DFT results

| Formula | Space group | System | measured | Functional | Remark | Result |
|---|---|---|---|---|---|---|
| Sr2PdPt5Al4 | Cmmm | - | - | PBEsol | - | minimum optical phonon frequency ω_min at the Γ point (imaginary modes negative) 44.34 cm^-1 |
| IrCo4 | C2/m | - | - | r2SCAN | - | net magnetic moment μ 1.6 Bohr magnetons per atom |
| Au6InSb | Pmm2 | +1.5% axial strain in the [100] direction | - | LDA | doubtful: the k-mesh, or the interpolation on it, may be too coarse | density of states within about 0.2 eV of the Fermi energy 0.302 states/eV per atom |
| TiNi6Ga | P4/mmm | under +3.6% shear between [100] and [001] | - | LDA | - | density of states within about 0.2 eV of the Fermi energy 0.787 states/eV per atom |
| In2Al4P3As3 | P3m1 | - | - | PET-OMAD-S (machine-learned potential) | - | formation enthalpy -0.4 eV atom⁻¹ |
| Fe3Ge | Fm-3m | spins ferromagnetic | Fe3Ge (Pm-3m): ordered moment = 2.2 μB (for Fe, by magnetisation measurements) | r2SCAN | - | density of states within about 0.2 eV of the Fermi energy 0.787 states/eV per atom; average Fermi velocity 3.614 10⁵ m/s; spin polarization near the Fermi level -52.00 %; maximum atom-resolved spin moment 2.659 μB |
| ordered Ga0.25Al0.75P0.5Sb0.5 | Amm2 | -2% axial strain in the [001] direction | - | PBEsol | - | CBM effective mass 0.14 m_e |
| Ca2LaPO6 | P21/c | - | - | MACE-MPA-0 (machine-learned potential) | - | minimum optical phonon frequency ω_min at the Γ point (imaginary modes negative) 67.77 cm^-1 |
| In3Ga3N5As | P3m1 | - | - | r2SCAN | - | atomic volume 15 Å3/atom |
| SnGeSTe | Pm | +3% uniaxial strain along [010] | - | PBEsol | - | directional harmonic mean hole mass ⟨1/mh*⟩⁻¹ 0.225 m_e |
| Pt3Ni4Sn | C2/m | - | - | optPBE-vdW | - | calculated electronic band gap 0.0 eV |
| Zn2Pb2GeO8 | C2/m | - | - | HSE06 | - | calculated electronic band gap 1.8 eV |
| SbTeO | I4/mmm | - | - | MACE-MPA-0 (machine-learned potential) | doubtful: it relaxed to a cell whose proportions differ from the given one's by over 8% | minimum optical phonon frequency ω_min at the Γ point (imaginary modes negative) 34.34 cm^-1 |
| HfVSb | I4/mmm | +1% (110) biaxial strain, out-of-plane dimension fixed | - | PBEsol | - | density of states within about 0.2 eV of the Fermi energy 0.570 states/eV per atom; strain-induced change in total energy 4.324 meV atom⁻¹; mean biaxial stress (tension positive) 3.559 GPa |
| AgZn2GaTe4 | I-42m | - | - | N12 | - | directional harmonic mean hole mass ⟨1/mh*⟩⁻¹ 0.176 m_e |
| NiPt | Amm2 | -0.5% axial strain in the [001] direction | unstrained Ni0.5Pt0.5 (alloy, Fm-3m): ordered moment = 0.28 μB (for Ni, magnetic diffuse neutron scattering) | WC | - | density of states within about 0.2 eV of the Fermi energy 1.680 states/eV per atom; spin polarization near the Fermi level -66.58 %; maximum atom-resolved spin moment 0.824 μB |